PBE run on rhombohedral La2FeGaO6 (R-3) finished: maximum site-projected spin moment = 3.961 μB
PBE+U run on tetragonal Eu2CoAu8 (P4/mmm) finished: maximum site-projected spin moment = 6.740 μB
r2SCAN run on Ca3LuNiO6 (R-3c) finished: maximum site-projected spin moment = 0.990 μB
HSE06 run on α-MnTe (P63/mmc), -1% biaxial strain in the (0001) plane finished: maximum site-projected spin moment = 4.388 μB; vs lab value: unstrained MnTe (NiAs type, P63/mmc): ordered moment = 5 μB (for Mn)
PBE+rVV10L+U run on Co3Sn2S2 (R-3m), -1% biaxial strain in the (0001) plane finished: maximum site-projected spin moment = 1.151 μB; vs lab value: unstrained Co3Sn2S2 (rhombohedral shandite, R-3m): ordered moment = 0.3 μB (for Co, earlier transport measurements as cited)
PBE+U run on cubic Mn3Bi4O6F6 (I-43m) finished: maximum site-projected spin moment = 4.640 μB
PBE run on orthorhombic Y6Co2Sn (Immm) finished: maximum site-projected spin moment = 0.000 μB
PBE+U run on tetragonal Ba4SrMn5O15 (P4/mmm) finished: maximum site-projected spin moment = 3.700 μB
LDA+U run on double perovskite Ba2NiMoO6 (Fm-3m), at 4 GPa finished: maximum site-projected spin moment = 1.738 μB; vs lab value: Ba2NiMoO6 (Fm-3m) at ambient pressure: ordered moment = 2.04 μB (for Ni, neutron powder diffraction)
PBE run on O3-type NaCrS2 (R-3m), -3% biaxial strain in the (0001) plane finished: maximum site-projected spin moment = 2.685 μB, E_strain = 15.44 meV per atom, mean in-plane stress (negative in compression) = -4.704 GPa; vs lab value: unstrained NaCrS2 (O3-type layered, rhombohedral, R-3m): ordered moment = 3 μB (for Cr, quoted experimental value)
PBE+D2 run on orthorhombic LiFePO4 (Pnma) (remark: not the ground state) finished: maximum site-projected spin moment = 3.336 μB; vs lab value: ordered moment = 4.09 μB (olivine, orthorhombic, for Fe, quoted from earlier work)
PBEsol run on rhombohedral Bi2FeAlO6 (R3), +1.5% uniaxial strain along [0001] (remark: not the ground state) finished: maximum site-projected spin moment = 3.950 μB, E_strain = 1.072 meV per atom, axial stress under uniaxial loading (tensile positive) = 2.275 GPa
r2SCAN run on RbNi2O3 (P-1) finished: maximum site-projected spin moment = 1.070 μB
PBE run on Na2CuF4 (P21/c) finished: maximum site-projected spin moment = 0.699 μB
PBE+U run on orthorhombic BaTlVO4 (Pnma) finished: maximum site-projected spin moment = 0.000 μB
PBE run on orthorhombic FeCoC2 (Pmc2_1), on the lattice of FeCoB2 (remark: doubtful) finished: maximum site-projected spin moment = 0.315 μB
LAK run on MnNi2 (I4/mmm) (remark: not the ground state; doubtful) finished: maximum site-projected spin moment = 3.454 μB
r2SCAN run on Rb2KMn3F9 (P63/mmc) finished: maximum site-projected spin moment = 4.590 μB
r2SCAN run on fcc Ni, spins ferromagnetic finished: maximum site-projected spin moment = 0.747 μB; vs lab value: Ni (fcc, Fm-3m): ordered moment = 0.6 μB (for Ni, 0 K, neutron diffraction)
HSE06 run on trigonal HfZrCrN3 (P3m1) finished: maximum site-projected spin moment = 2.277 μB
PBEsol run on tetragonal Sr2RuPbO6 (P4/mmm) (remark: doubtful) finished: maximum site-projected spin moment = 1.661 μB
rSCAN run on triclinic SrFe2P4O14 (P-1), -1.5% biaxial strain in the (001) plane (remark: not the ground state) finished: maximum site-projected spin moment = 4.216 μB
PBE+U run on monoclinic Eu2SrGe3O9 (C2/c) finished: maximum site-projected spin moment = 6.730 μB
PBE run on tetragonal Y5Rh11Co4C4 (P4/mmm) finished: maximum site-projected spin moment = 0.400 μB